Calculated properties

In the lab, Pt (Fm-3m) shows a volume of 15.08 Å³/atom (diffraction). We ran DFT-PBE on fcc platinum and found that its average volume per atom is 16 Å³ per atom.
We ran MACE-MPA-0 (machine-learned potential) on Ge2STe (Cm) (-2% biaxial strain in the (100) plane) and found that its strain energy is 4.096 meV/atom and its ⟨σ$_∥$⟩ (tension positive) is -1.295 GPa.
We ran LDA (VWN) on VSn2S6 (P-3m1) and found that its density of states within about 0.2 eV of the Fermi energy is 0.325 states/eV per atom, its spin polarisation of the electronic states near the Fermi level is 82.95 % and its maximum site-projected spin moment is 1.066 Bohr magnetons.
When EuZnAlP2 (P21/m) (+1.5% uniaxial strain along [010]) is calculated with DFT-PBE, the total magnetic moment per atom is 1.4 μB per atom.
We ran DFT-PBE on BP$_2$N (Pmm2) and found that its heat of formation is 0.3 eV per atom.
In experiments on unstrained ZrO2 (P42/nmc), the volume is 11.16 Å³/atom (diffraction). When ZrO2 (P42/nmc) (+2% uniaxial strain along [001]) is calculated with CHGNet 0.3.0 (machine-learned potential), the average volume per atom is 12 Å³ per atom.
We ran DFT-PBE on ordered Ga$_{0.5}$In$_{0.5}$N (P4/mmm) (remark: doubtful) and found that its density of states within about 0.2 eV of the Fermi energy is 0.119 states/eV per atom.
We ran DFT-PBE on sodium hydrogen fluoride (R$\bar{3}$m) and found that its mean high-frequency relative permittivity is 1.734.